Relaxed structures from a DFT study of interstitial Ti in InAs (F-43m)

They can include metastable forms and reference structures, such as a clean host or a free molecule. Learned potentials proposed many of the starting structures, and made any amorphous part.

A periodic cell (As27In27Ti, charge -3, net moment 3 μB), relaxed in HSE06 with forces of up to 0.10 eV/Å left:
55
Lattice="9.1235 0 -9.1235 0 9.1235 -9.1235 9.1235 9.1235 0" pbc="T T T"
As 13.75 13.5 -16.796
As 10.612 10.671 -16.68
As 16.717 16.665 -16.724
In 9.587 12.408 -14.757
As 10.64 7.598 -13.695
As 7.663 10.689 -13.71
As 13.529 10.751 -13.693
As 16.741 13.592 -13.71
As 13.918 16.691 -13.704
In 11.651 12.485 -12.701
Ti 11.941 15.334 -12.384
In 6.042 12.025 -12.169
In 12.128 18.153 -12.21
In 9.082 9.113 -12.136
In 14.991 9.296 -12.106
In 15.254 15.057 -12.094
As 10.652 10.755 -10.797
As 13.553 13.484 -10.795
As 13.67 7.564 -10.652
As 10.65 4.486 -10.647
As 7.649 7.497 -10.609
As 4.573 10.469 -10.642
As 16.655 10.684 -10.575
As 7.541 13.519 -10.567
As 10.629 16.695 -10.416
In 12.215 9.285 -9.32
In 3.027 12.007 -9.176
In 6.148 9.035 -9.062
In 9.122 11.991 -9.065
In 6.067 15.148 -9.124
In 12.243 15.053 -9.094
In 9.07 0.059 -9.036
In 6.154 3.276 -9.035
In 9.193 6.027 -9.033
As 10.845 7.69 -7.829
As 13.749 10.68 -7.661
As 4.602 7.489 -7.567
As 10.634 13.596 -7.595
As 7.755 10.389 -7.458
As 7.802 4.482 -7.397
In 12.457 6.196 -6.318
In 6.177 0.073 -6.115
In 3.071 9.104 -6.141
In 6.143 11.986 -6.094
In 12.176 12.088 -6.087
In 9.141 15.155 -6.072
In 6.177 6.034 -6.003
In 9.35 8.685 -5.863
As 10.106 6.149 -5.086
As 10.642 10.591 -4.56
As 4.56 4.495 -4.549
As 7.371 7.719 -4.363
In 3.02 6.043 -3.055
In 9.107 12.084 -3.029
In 8.867 6.23 -2.751

A periodic cell (As27In27Ti, charge -1, net moment 1 μB), relaxed in HSE06 with forces of up to 0.16 eV/Å left:
55
Lattice="9.1235 0 -9.1235 0 9.1235 -9.1235 9.1235 9.1235 0" pbc="T T T"
In 12.221 12.228 -18.17
As 16.8 16.703 -16.887
As 10.673 10.685 -16.701
As 13.712 13.787 -16.697
In 9.174 12.211 -15.146
In 12.586 15.457 -14.911
As 7.652 10.637 -13.751
As 16.784 13.622 -13.81
As 10.629 7.569 -13.709
As 13.671 10.657 -13.704
As 10.684 13.726 -13.606
As 5.429 8.559 -13.041
In 15.158 15.157 -12.514
In 8.996 8.993 -12.178
In 5.986 11.968 -12.209
Ti 12.424 15.31 -12.153
In 12.041 12.016 -12.131
In 8.971 15.073 -12.143
As 7.564 7.38 -10.667
As 13.695 7.583 -10.695
As 10.549 10.487 -10.656
As 16.738 10.657 -10.718
As 7.494 13.514 -10.68
As 10.582 16.583 -10.657
As 10.674 4.558 -10.621
As 4.421 10.609 -10.594
As 13.526 13.624 -10.602
In 6.032 9.002 -9.261
In 6.158 3.105 -9.17
In 9.054 12.046 -9.152
In 9.216 6.137 -9.079
In 12.15 9.068 -9.141
In 12.068 15.116 -8.974
As 7.528 10.503 -7.662
As 13.7 10.684 -7.741
As 7.664 4.578 -7.597
As 4.532 7.561 -7.608
As 10.557 13.55 -7.596
As 10.806 7.522 -7.507
In 15.264 9.153 -6.307
In 9.146 9.052 -6.166
In 6.072 12.136 -6.179
In 6.072 6.043 -6.096
In 3.036 9.107 -6.081
In 12.186 12.105 -6.115
In 9.133 15.205 -6.149
As 4.558 4.498 -4.582
As 7.607 7.57 -4.592
As 10.586 10.637 -4.625
In 12.118 9.114 -3.186
In 0.039 3.083 -3.059
In 3.041 6.045 -3.072
In 6.081 9.113 -3.096
In 0.07 0.084 -0.056
In 6.096 6.029 -0.079

A periodic cell (As27In27Ti, charge +1, net moment 3 μB), relaxed in HSE06:
55
Lattice="9.1235 0 -9.1235 0 9.1235 -9.1235 9.1235 9.1235 0" pbc="T T T"
As 10.675 10.648 -16.714
As 13.721 13.667 -16.747
As 16.716 16.725 -16.719
In 9.121 6.093 -15.202
As 10.648 7.591 -13.685
As 7.618 10.647 -13.664
As 13.706 10.611 -13.699
As 10.661 13.677 -13.674
As 16.753 13.658 -13.703
As 13.71 16.745 -13.69
In 6.18 6.072 -12.187
In 9.125 9.097 -12.168
In 12.176 12.046 -12.163
Ti 12.17 15.186 -12.176
As 13.689 7.592 -10.65
As 16.736 10.633 -10.667
As 10.658 4.556 -10.645
As 7.615 7.594 -10.626
As 10.634 10.609 -10.637
As 4.585 10.652 -10.63
As 7.59 13.665 -10.634
As 13.685 13.671 -10.644
As 10.626 16.75 -10.647
In 9.104 0.045 -9.075
In 6.122 3.025 -9.115
In 3.02 6.066 -9.056
In 9.143 6.068 -9.123
In 6.088 9.117 -9.12
In 12.174 9.101 -9.128
In 3.053 12.17 -9.128
In 9.126 12.155 -9.132
As 7.613 4.565 -7.605
As 4.568 7.594 -7.609
As 10.644 7.6 -7.605
As 7.606 10.64 -7.606
As 13.667 10.656 -7.626
As 10.61 13.675 -7.597
In 12.206 6.081 -6.167
In 6.107 0.068 -6.117
In 9.115 3.029 -6.097
In 3.04 3.059 -6.095
In 6.071 6.063 -6.09
In 3.045 9.098 -6.081
In 9.127 9.12 -6.087
In 6.089 12.158 -6.08
As 4.556 4.555 -4.566
As 7.593 7.596 -4.591
As 10.633 10.662 -4.595
In 3.027 0.105 -3.037
In 0.021 3.041 -3.036
In 6.076 3.044 -3.05
In 3.046 6.078 -3.043
In 9.034 6.082 -3.032
In 6.093 9.1 -3.04
In 6.09 6.091 -0.009

A periodic cell (As27In27Ti, charge +2), relaxed in HSE06:
55
Lattice="9.1235 0 -9.1235 0 9.1235 -9.1235 9.1235 9.1235 0" pbc="T T T"
As 13.715 13.658 -16.758
As 10.679 10.666 -16.715
As 16.734 16.731 -16.73
In 9.131 6.1 -15.206
As 10.649 7.593 -13.686
As 13.722 10.591 -13.723
As 7.621 10.665 -13.665
As 16.756 13.659 -13.712
As 13.681 16.655 -13.688
As 10.745 13.712 -13.592
In 6.225 6.079 -12.18
In 9.122 9.104 -12.185
In 12.174 11.952 -12.172
Ti 12.169 15.203 -12.168
As 10.656 4.561 -10.655
As 16.719 10.664 -10.667
As 13.599 13.693 -10.743
As 10.642 16.652 -10.661
As 7.62 7.609 -10.626
As 13.692 7.595 -10.648
As 4.582 10.638 -10.63
As 10.621 10.594 -10.621
As 7.578 13.653 -10.625
In 9.095 0.094 -9.08
In 6.106 3.052 -9.099
In 9.137 6.062 -9.137
In 15.212 6.101 -9.128
In 6.095 9.121 -9.116
In 12.19 9.106 -9.122
In 9.132 12.162 -9.128
In 3.03 6.078 -8.99
As 7.611 4.579 -7.603
As 4.588 7.604 -7.594
As 10.625 7.61 -7.624
As 7.61 10.644 -7.608
As 13.664 10.663 -7.613
As 10.626 13.656 -7.579
In 12.185 6.082 -6.233
In 6.133 0.09 -6.125
In 3.048 3.043 -6.063
In 9.122 3.057 -6.096
In 6.075 6.056 -6.075
In 3.029 9.098 -6.092
In 9.122 9.121 -6.09
In 6.09 12.161 -6.088
As 4.556 4.559 -4.555
As 7.59 7.606 -4.59
As 10.629 10.641 -4.578
In 3.045 0.096 -3.042
In 0.02 3.046 -3.037
In 6.067 3.039 -3.05
In 3.047 6.087 -3.042
In 8.98 6.077 -3.031
In 6.096 9.104 -3.025
In 3.043 3.045 -0.022

A periodic cell (As27In27Ti, charge +2, net moment 2 μB), relaxed in HSE06:
55
Lattice="9.1235 0 -9.1235 0 9.1235 -9.1235 9.1235 9.1235 0" pbc="T T T"
As 13.711 13.654 -16.758
As 10.688 10.653 -16.717
As 16.733 16.726 -16.729
In 9.133 6.093 -15.205
As 10.65 7.588 -13.687
As 13.718 10.596 -13.718
As 7.624 10.656 -13.653
As 10.685 13.685 -13.652
As 16.76 13.652 -13.711
As 13.708 16.714 -13.709
In 6.213 6.089 -12.201
In 9.13 9.094 -12.178
In 12.176 11.986 -12.167
Ti 12.168 15.195 -12.169
As 10.657 4.561 -10.656
As 16.715 10.658 -10.678
As 13.657 13.677 -10.683
As 7.615 7.606 -10.628
As 13.69 7.59 -10.649
As 4.58 10.635 -10.632
As 10.623 10.598 -10.624
As 7.579 13.651 -10.626
As 10.626 16.713 -10.629
In 9.084 0.095 -9.078
In 6.118 3.028 -9.087
In 9.143 6.069 -9.143
In 15.21 6.096 -9.129
In 6.093 9.122 -9.119
In 12.183 9.097 -9.13
In 9.129 12.158 -9.126
In 3.009 6.092 -9.001
As 7.61 4.59 -7.604
As 4.586 7.604 -7.598
As 10.628 7.608 -7.62
As 7.609 10.64 -7.606
As 13.654 10.653 -7.616
As 10.627 13.651 -7.579
In 12.206 6.098 -6.215
In 6.137 0.092 -6.13
In 3.047 3.042 -6.06
In 9.104 3.026 -6.116
In 6.07 6.066 -6.069
In 3.037 9.091 -6.083
In 9.124 9.121 -6.09
In 6.09 12.159 -6.088
As 4.556 4.559 -4.555
As 7.595 7.605 -4.587
As 10.631 10.637 -4.579
In 3.043 0.089 -3.044
In 0.027 3.044 -3.039
In 6.063 3.041 -3.047
In 3.047 6.084 -3.042
In 8.999 6.093 -3.011
In 6.088 9.097 -3.031
In 3.045 3.044 -0.027

A periodic cell (As27In27Ti, charge +4), relaxed in DD-RSH-CAM:
55
Lattice="9.1235 0 -9.1235 0 9.1235 -9.1235 9.1235 9.1235 0" pbc="T T T"
As 13.705 13.654 -16.752
As 10.697 10.636 -16.718
As 16.725 16.658 -16.73
In 12.154 9.091 -15.173
In 15.2 12.173 -15.2
As 10.652 7.58 -13.675
As 13.712 10.613 -13.714
As 16.749 13.657 -13.708
As 7.612 10.637 -13.628
As 10.715 13.743 -13.617
As 13.617 16.647 -13.619
In 6.288 6.102 -12.155
In 9.154 9.088 -12.172
In 12.165 11.966 -12.159
Ti 12.165 15.201 -12.167
As 10.649 4.557 -10.654
As 13.674 7.58 -10.657
As 16.716 10.635 -10.704
As 13.615 13.745 -10.717
As 10.716 16.649 -10.717
As 7.635 7.644 -10.591
As 10.613 10.611 -10.613
As 4.603 10.669 -10.601
As 7.583 13.654 -10.622
In 12.174 9.088 -9.155
In 6.155 2.969 -9.052
In 12.154 3.061 -9.146
In 9.149 6.059 -9.149
In 6.109 9.154 -9.093
In 9.127 12.169 -9.121
In 9.037 0.087 -9.039
In 3.057 6.104 -8.92
As 7.603 4.605 -7.602
As 4.614 7.646 -7.564
As 10.595 7.64 -7.638
As 13.629 10.635 -7.614
As 7.605 10.684 -7.595
As 10.626 13.659 -7.584
In 12.159 6.101 -6.287
In 6.172 0.089 -6.17
In 9.058 2.972 -6.149
In 3.05 3.064 -6.062
In 0.029 6.08 -6.057
In 6.057 6.06 -6.053
In 9.104 9.147 -6.102
As 4.553 4.557 -4.552
As 7.572 7.638 -4.61
As 10.609 10.668 -4.602
In 3.049 0.21 -3.043
In 0.023 3.061 -3.037
In 6.061 3.062 -3.046
In 3.039 6.069 -3.04
In 8.927 6.097 -3.047
In 6.051 9.087 -3.036
In 6.055 6.078 -0.03

A periodic cell (As27In27Ti, charge +3, net moment 1 μB), relaxed in DD-RSH-CAM with forces of up to 0.13 eV/Å left:
55
Lattice="9.1235 0 -9.1235 0 9.1235 -9.1235 9.1235 9.1235 0" pbc="T T T"
As 13.702 13.654 -16.754
As 10.681 10.644 -16.717
As 16.726 16.676 -16.729
In 12.15 9.097 -15.186
In 15.201 12.17 -15.2
As 10.649 7.586 -13.676
As 7.614 10.646 -13.65
As 13.707 10.611 -13.711
As 16.751 13.657 -13.704
As 13.661 16.673 -13.67
As 10.686 13.71 -13.646
In 6.254 6.098 -12.162
In 9.14 9.099 -12.175
In 15.186 9.098 -12.155
In 12.164 11.993 -12.162
Ti 12.174 15.229 -12.157
As 10.65 4.56 -10.653
As 13.677 7.586 -10.653
As 16.716 10.641 -10.682
As 13.644 13.699 -10.688
As 10.662 16.674 -10.673
As 7.629 7.634 -10.603
As 10.617 10.61 -10.619
As 4.592 10.661 -10.614
As 7.579 13.653 -10.627
In 6.134 3.008 -9.072
In 12.152 3.051 -9.144
In 9.141 6.061 -9.143
In 6.101 9.145 -9.102
In 12.176 9.098 -9.143
In 9.129 12.169 -9.124
In 9.054 0.079 -9.048
In 3.046 6.098 -8.952
As 7.605 4.593 -7.6
As 4.601 7.633 -7.573
As 10.604 7.631 -7.633
As 13.649 10.641 -7.614
As 7.606 10.672 -7.598
As 10.629 13.657 -7.579
In 12.166 6.099 -6.257
In 6.161 0.08 -6.155
In 9.088 3.016 -6.122
In 3.054 3.052 -6.063
In 0.022 6.083 -6.062
In 6.063 6.06 -6.063
In 9.111 9.14 -6.094
As 4.553 4.56 -4.553
As 7.575 7.629 -4.601
As 10.618 10.66 -4.589
In 6.065 3.051 -3.053
In 3.047 0.158 -3.04
In 0.019 3.052 -3.031
In 3.041 6.075 -3.04
In 8.954 6.095 -3.042
In 6.062 6.081 -0.024

A periodic cell (As27In27Ti, charge +1, net moment 1 μB), relaxed in DD-RSH-CAM:
55
Lattice="9.1235 0 -9.1235 0 9.1235 -9.1235 9.1235 9.1235 0" pbc="T T T"
As 13.717 13.658 -16.756
As 10.675 10.657 -16.72
As 16.732 16.733 -16.728
As 10.649 7.588 -13.69
As 13.719 10.59 -13.719
As 7.624 10.662 -13.667
As 10.682 13.676 -13.653
As 16.759 13.657 -13.716
As 13.704 16.734 -13.705
In 6.2 6.087 -12.209
In 9.126 9.101 -12.184
In 12.174 11.975 -12.167
Ti 12.164 15.137 -12.175
As 10.657 4.558 -10.653
As 16.716 10.664 -10.662
As 13.661 13.664 -10.683
As 7.618 7.604 -10.636
As 13.691 7.591 -10.646
As 4.583 10.644 -10.633
As 10.621 10.593 -10.621
As 7.579 13.656 -10.619
As 10.626 16.731 -10.638
In 9.092 0.079 -9.086
In 6.113 3.044 -9.09
In 9.142 6.072 -9.14
In 15.214 6.096 -9.122
In 6.091 9.117 -9.123
In 12.188 9.106 -9.124
In 9.126 12.156 -9.123
In 3.003 6.09 -9.02
As 7.615 4.586 -7.599
As 4.58 7.599 -7.598
As 10.635 7.609 -7.621
As 7.608 10.63 -7.606
As 13.669 10.66 -7.614
As 10.625 13.656 -7.582
In 12.211 6.096 -6.204
In 6.129 0.079 -6.12
In 3.047 3.045 -6.069
In 9.114 3.035 -6.11
In 0.004 6.093 -6.09
In 6.072 6.068 -6.07
In 3.033 9.097 -6.09
In 9.126 9.117 -6.085
In 6.092 12.157 -6.088
As 4.557 4.557 -4.555
As 7.591 7.607 -4.577
As 10.629 10.65 -4.579
In 3.042 0.091 -3.045
In 0.016 3.046 -3.037
In 6.074 3.043 -3.047
In 3.046 6.084 -3.042
In 9.007 6.087 -3.007
In 6.09 9.106 -3.024
In 3.048 3.044 -0.018

A periodic cell (As27In27Ti, charge +1, net moment 3 μB), relaxed in DD-RSH-CAM with forces of up to 0.16 eV/Å left:
55
Lattice="9.1235 0 -9.1235 0 9.1235 -9.1235 9.1235 9.1235 0" pbc="T T T"
As 10.671 10.65 -16.719
As 13.711 13.666 -16.744
As 16.732 16.726 -16.73
As 10.648 7.594 -13.69
As 13.703 10.611 -13.704
As 7.622 10.654 -13.67
As 10.654 13.676 -13.682
As 16.747 13.665 -13.712
As 13.704 16.741 -13.702
In 6.174 6.072 -12.191
In 9.128 9.105 -12.172
In 12.172 12.043 -12.168
Ti 12.165 15.137 -12.174
As 10.653 4.558 -10.651
As 16.718 10.654 -10.662
As 13.688 13.671 -10.654
As 7.612 7.599 -10.64
As 13.691 7.597 -10.645
As 4.582 10.645 -10.632
As 10.636 10.612 -10.636
As 7.592 13.664 -10.625
As 10.63 16.739 -10.637
In 9.102 0.056 -9.097
In 6.109 3.043 -9.099
In 9.137 6.076 -9.135
In 6.09 9.114 -9.124
In 12.175 9.11 -9.124
In 9.132 12.155 -9.129
In 3.021 6.074 -9.045
As 7.612 4.58 -7.601
As 4.575 7.596 -7.605
As 10.64 7.602 -7.612
As 7.608 10.634 -7.607
As 13.673 10.652 -7.614
As 10.627 13.664 -7.592
In 12.192 6.079 -6.173
In 6.119 0.056 -6.11
In 3.045 3.044 -6.077
In 9.117 3.039 -6.103
In 0.005 6.088 -6.088
In 6.078 6.074 -6.075
In 3.044 9.102 -6.088
In 9.127 9.115 -6.086
In 6.085 12.155 -6.083
As 4.562 4.557 -4.56
As 7.601 7.601 -4.573
As 10.629 10.65 -4.58
In 3.043 0.084 -3.046
In 0.01 3.046 -3.041
In 6.081 3.042 -3.044
In 3.047 6.084 -3.042
In 9.039 6.072 -3.025
In 6.089 9.109 -3.038
In 3.049 3.044 -0.011
In 6.089 6.09 -0.001

A periodic cell (As27In27Ti), relaxed in DD-RSH-CAM:
55
Lattice="9.1235 0 -9.1235 0 9.1235 -9.1235 9.1235 9.1235 0" pbc="T T T"
As 16.805 16.78 -16.797
As 10.715 10.674 -16.723
As 13.74 13.703 -16.74
In 9.116 6.114 -15.215
In 9.223 12.234 -15.213
In 12.312 15.226 -15.174
As 13.755 16.971 -13.824
As 10.661 7.599 -13.7
As 13.722 10.582 -13.697
As 7.706 10.716 -13.68
As 16.75 13.686 -13.745
As 10.744 13.626 -13.492
In 15.074 15.121 -12.378
In 9.047 9.015 -12.182
In 6.104 12.167 -12.177
Ti 12.301 15.008 -12.209
In 12.111 11.829 -12.079
In 9.061 15.184 -12.106
As 7.494 7.46 -10.751
As 10.659 4.564 -10.657
As 13.704 7.594 -10.654
As 16.743 10.663 -10.694
As 10.727 16.714 -10.717
As 10.546 10.447 -10.565
As 4.599 10.662 -10.629
As 13.446 13.557 -10.583
As 7.6 13.657 -10.604
In 6.127 3.09 -9.169
In 9.118 6.108 -9.172
In 6.097 9.048 -9.188
In 12.192 9.047 -9.062
In 9.108 12.105 -9.11
In 6.115 15.235 -9.121
In 12.071 15.166 -8.995
As 13.705 10.69 -7.673
As 7.649 4.564 -7.62
As 10.671 7.511 -7.567
As 4.574 7.567 -7.625
As 7.571 10.571 -7.614
As 10.572 13.637 -7.556
In 6.236 0.175 -6.193
In 3.066 3.034 -6.096
In 6.102 6.056 -6.102
In 3.069 9.096 -6.103
In 9.149 9.082 -6.109
In 6.091 12.154 -6.09
As 4.575 4.554 -4.572
As 7.634 7.564 -4.577
As 10.609 10.67 -4.607
In 3.106 0.142 -3.13
In 0.009 3.079 -3.075
In 3.054 6.08 -3.053
In 6.123 9.084 -3.05
In 0.087 0.089 -0.053
In 3.085 3.08 -0.008

A periodic cell (As27In27Ti), relaxed in DD-RSH-CAM with forces of up to 0.15 eV/Å left:
55
Lattice="9.1235 0 -9.1235 0 9.1235 -9.1235 9.1235 9.1235 0" pbc="T T T"
As 16.795 16.747 -16.781
As 10.713 10.664 -16.733
As 13.727 13.703 -16.732
In 9.162 12.17 -15.231
As 13.731 16.845 -13.776
As 10.662 7.585 -13.708
As 13.717 10.594 -13.699
As 7.653 10.671 -13.684
As 16.749 13.683 -13.734
As 10.711 13.621 -13.606
In 15.223 15.179 -12.259
In 9.09 9.049 -12.199
In 6.105 12.172 -12.175
Ti 12.297 15.045 -12.213
In 12.098 11.876 -12.116
As 10.671 4.56 -10.667
As 7.566 7.547 -10.682
As 16.751 10.663 -10.687
As 10.697 16.716 -10.693
As 13.714 7.592 -10.649
As 10.562 10.493 -10.579
As 4.589 10.659 -10.646
As 13.556 13.545 -10.614
As 7.606 13.656 -10.615
In 9.139 6.084 -9.169
In 6.076 9.082 -9.158
In 6.14 3.041 -9.118
In 12.206 9.082 -9.103
In 9.102 12.112 -9.111
In 6.113 15.217 -9.124
In 2.985 6.035 -9.018
As 7.642 4.574 -7.613
As 4.573 7.567 -7.617
As 10.633 7.592 -7.623
As 7.569 10.594 -7.606
As 13.709 10.659 -7.634
As 10.602 13.629 -7.579
In 6.198 0.083 -6.167
In 12.21 6.129 -6.157
In 3.072 3.037 -6.097
In 6.1 6.066 -6.086
In 3.067 9.1 -6.094
In 9.126 9.106 -6.096
In 6.085 12.156 -6.087
In 9.131 15.212 -6.1
As 4.576 4.553 -4.569
As 7.619 7.587 -4.571
As 10.627 10.665 -4.608
In 3.075 0.113 -3.103
In 0.018 3.072 -3.076
In 3.064 6.087 -3.052
In 9.056 6.055 -3.022
In 6.108 9.103 -3.043
In 0.052 0.076 -0.023
In 3.089 3.078 -0.009

A periodic cell (As27In27Ti, charge -2), relaxed in DD-RSH-CAM:
55
Lattice="9.1235 0 -9.1235 0 9.1235 -9.1235 9.1235 9.1235 0" pbc="T T T"
As 16.905 16.692 -17.004
As 10.751 10.716 -16.733
As 13.669 13.871 -16.621
In 18.177 15.191 -15.225
In 9.294 12.256 -15.141
In 12.727 15.7 -14.756
As 7.675 10.659 -13.854
As 10.608 7.565 -13.717
As 13.642 10.661 -13.711
As 16.677 13.674 -13.71
As 10.749 13.845 -13.595
As 5.598 8.609 -13.322
In 14.943 15.225 -12.444
In 12.216 17.972 -12.437
In 8.885 8.948 -12.232
In 5.982 11.89 -12.246
In 11.949 11.967 -12.145
In 8.941 15.044 -12.059
Ti 12.129 15.171 -12.031
As 7.529 7.331 -10.657
As 13.697 7.604 -10.695
As 10.46 10.429 -10.68
As 4.396 10.508 -10.679
As 16.757 10.7 -10.741
As 7.437 13.457 -10.672
As 10.701 4.577 -10.586
As 13.402 13.56 -10.595
As 10.569 16.51 -10.536
In 6.006 8.973 -9.27
In 6.221 3.242 -9.235
In 12.145 9.108 -9.149
In 9.013 12.005 -9.133
In 3.215 12.229 -9.087
In 9.261 6.204 -9.041
In 11.985 15.002 -8.876
As 13.721 10.791 -7.844
As 7.724 4.607 -7.573
As 4.523 7.494 -7.613
As 7.479 10.471 -7.625
As 10.482 13.452 -7.481
As 10.875 7.559 -7.448
In 15.373 9.228 -6.578
In 6.06 12.173 -6.17
In 6.112 6.05 -6.071
In 3.042 9.076 -6.107
In 9.183 9.097 -6.13
In 12.214 12.056 -6.071
As 4.58 4.499 -4.568
As 7.646 7.575 -4.553
As 10.657 10.598 -4.539
In 0.074 3.129 -3.078
In 3.037 6.053 -3.069
In 6.085 9.136 -3.1
In 0.145 0.167 -0.105
In 6.076 6.019 -0.066

A periodic cell (As27In27Ti, charge -4), relaxed in DD-RSH-CAM:
55
Lattice="9.1235 0 -9.1235 0 9.1235 -9.1235 9.1235 9.1235 0" pbc="T T T"
As 16.86 16.749 -16.965
As 10.684 10.725 -16.678
As 13.819 13.728 -16.68
In 9.001 6.133 -15.135
In 12.942 15.577 -14.867
In 9.436 12.3 -14.786
As 10.622 7.619 -13.679
As 7.584 10.491 -13.717
As 13.556 10.793 -13.709
As 16.647 13.686 -13.629
As 5.73 8.571 -13.428
In 11.378 12.191 -12.694
In 12.406 18.017 -12.376
In 15.099 9.278 -12.247
In 5.993 11.927 -12.181
In 14.867 15.184 -12.221
Ti 12.02 15.279 -12.219
In 8.965 8.935 -12.026
In 8.849 15.127 -11.908
As 13.034 13.33 -10.849
As 13.689 7.637 -10.716
As 10.489 10.579 -10.676
As 16.666 10.766 -10.684
As 10.697 4.54 -10.586
As 4.507 10.477 -10.571
As 7.459 13.409 -10.556
As 7.559 7.253 -10.542
As 10.578 16.596 -10.522
In 6.109 3.585 -9.389
In 9.219 0.22 -9.224
In 12.096 9.142 -9.21
In 6.095 8.928 -9.112
In 3.16 12.167 -9.067
In 9.039 11.934 -8.993
In 12.02 14.968 -9.004
In 9.255 6.048 -8.883
As 13.652 10.938 -7.982
As 4.527 7.398 -7.585
As 10.992 7.492 -7.487
As 10.459 13.565 -7.458
As 7.762 4.372 -7.441
As 7.652 10.322 -7.448
In 15.245 9.36 -6.711
In 6.176 5.969 -6.057
In 3.099 9.104 -6.125
In 6.168 12.055 -6.114
In 12.164 12.069 -6.1
In 9.336 8.807 -5.919
As 10.361 5.762 -4.89
As 4.562 4.468 -4.552
As 10.724 10.553 -4.494
As 7.5 7.598 -4.437
In 0.054 3.062 -3.066
In 3.033 6.051 -3.063
In 6.088 6.064 -0.091

A periodic cell (As27In27Ti, charge -3, net moment 3 μB), relaxed in DD-RSH-CAM:
55
Lattice="9.1235 0 -9.1235 0 9.1235 -9.1235 9.1235 9.1235 0" pbc="T T T"
As 13.784 13.507 -16.793
As 10.623 10.68 -16.69
As 16.726 16.703 -16.73
In 9.557 12.378 -14.785
As 10.636 7.62 -13.689
As 7.64 10.688 -13.717
As 13.548 10.735 -13.686
As 16.741 13.63 -13.7
As 13.874 16.715 -13.673
In 11.591 12.376 -12.714
Ti 11.934 15.213 -12.414
In 6.033 12.033 -12.171
In 9.05 9.11 -12.135
In 15.02 9.282 -12.104
In 15.233 15.066 -12.077
In 8.916 15.273 -11.878
As 10.62 10.731 -10.772
As 13.508 13.469 -10.824
As 10.659 4.503 -10.65
As 7.645 7.488 -10.592
As 13.679 7.572 -10.645
As 4.588 10.479 -10.62
As 16.663 10.703 -10.584
As 7.535 13.508 -10.55
As 10.664 16.713 -10.462
In 12.226 9.294 -9.313
In 3.039 12.034 -9.173
In 9.085 0.072 -9.067
In 6.15 3.29 -9.069
In 12.251 15.064 -9.101
In 6.089 15.168 -9.121
In 9.212 6.031 -9.018
In 6.159 9.033 -9.041
In 9.116 11.995 -9.035
As 10.856 7.7 -7.812
As 13.748 10.714 -7.674
As 4.61 7.484 -7.557
As 10.624 13.629 -7.595
As 7.797 4.477 -7.411
As 7.761 10.385 -7.426
In 12.455 6.172 -6.318
In 6.141 0.079 -6.129
In 3.077 9.11 -6.144
In 6.157 11.998 -6.067
In 12.165 12.107 -6.103
In 9.13 15.191 -6.077
In 6.189 6.026 -5.995
In 9.348 8.686 -5.854
As 10.093 6.087 -5.126
As 10.645 10.602 -4.562
As 4.553 4.504 -4.548
As 7.404 7.686 -4.343
In 3.022 6.063 -3.058
In 12.134 9.064 -3.076
In 9.107 12.104 -3.037

A periodic cell (As27In27Ti, charge -1, net moment 1 μB), relaxed in DD-RSH-CAM with forces of up to 0.14 eV/Å left:
55
Lattice="9.1235 0 -9.1235 0 9.1235 -9.1235 9.1235 9.1235 0" pbc="T T T"
In 12.212 12.233 -18.158
As 16.788 16.697 -16.877
As 10.667 10.685 -16.698
As 13.725 13.786 -16.71
In 12.16 9.114 -15.197
In 9.174 12.208 -15.14
In 12.637 15.454 -14.91
As 7.655 10.627 -13.753
As 16.803 13.613 -13.83
As 10.631 7.568 -13.707
As 13.669 10.677 -13.707
As 10.68 13.757 -13.63
As 5.405 8.582 -12.979
In 15.181 15.155 -12.538
In 8.999 8.99 -12.172
In 5.968 11.936 -12.217
In 12.037 12.051 -12.141
Ti 12.445 15.317 -12.138
As 7.568 7.366 -10.671
As 13.693 7.588 -10.698
As 10.56 10.493 -10.666
As 16.736 10.661 -10.719
As 7.482 13.502 -10.699
As 10.556 16.586 -10.656
As 10.678 4.563 -10.619
As 4.407 10.606 -10.576
As 13.559 13.638 -10.6
In 6.033 8.992 -9.269
In 6.165 3.095 -9.153
In 9.047 12.04 -9.168
In 9.228 6.142 -9.071
In 12.148 9.069 -9.139
In 12.068 15.12 -8.973
As 7.53 10.492 -7.672
As 13.709 10.668 -7.729
As 7.67 4.582 -7.593
As 4.529 7.568 -7.606
As 10.558 13.54 -7.611
As 10.826 7.511 -7.493
In 15.248 9.127 -6.269
In 9.149 9.041 -6.176
In 6.08 12.131 -6.191
In 9.149 15.202 -6.162
In 6.067 6.04 -6.098
In 12.186 12.099 -6.121
As 4.559 4.488 -4.585
As 7.594 7.581 -4.599
As 10.569 10.642 -4.633
In 12.074 9.136 -3.157
In 0.04 3.09 -3.054
In 3.047 6.042 -3.076
In 6.071 9.124 -3.099
In 8.952 5.945 -3.037
In 6.103 6.028 -0.096
In 0.052 0.085 -0.044
